Formula & Symmetry & System & Method & Remark & Result & experiment \\
\hline
B20 RuGe & P2$_1$3 & - & DFT-PBEsol & doubtful: the gap is so narrow that the bands may be crossed or inverted & computed band gap 0.14 eV & band gap = 0.15 eV (B20 cubic, ceramic, electrical resistivity) \\
ordered Zr$_{0.5}$Ti$_{0.5}$O$_2$ & P2/c & - & DFT-HSE06 & - & computed band gap 4.37 eV & Zr0.5Ti0.5O2 (alloy, Pbcn): band gap = 3.65 eV (diffuse reflectance at room temperature) \\
InAlN2 & P3m1 & +2% biaxial strain in the (0001) plane, other dimensions held & DFT (LDA) & - & E$_{strain}$ 11.68 meV atom⁻¹; ⟨σ$_∥$⟩ (tension positive) 7.063 GPa & - \\
Ti4AlN3 & P63/mmc & - & DFT-HSE06 & - & computed band gap 0.00 eV & band gap = 0 eV (a metal, no gap) \\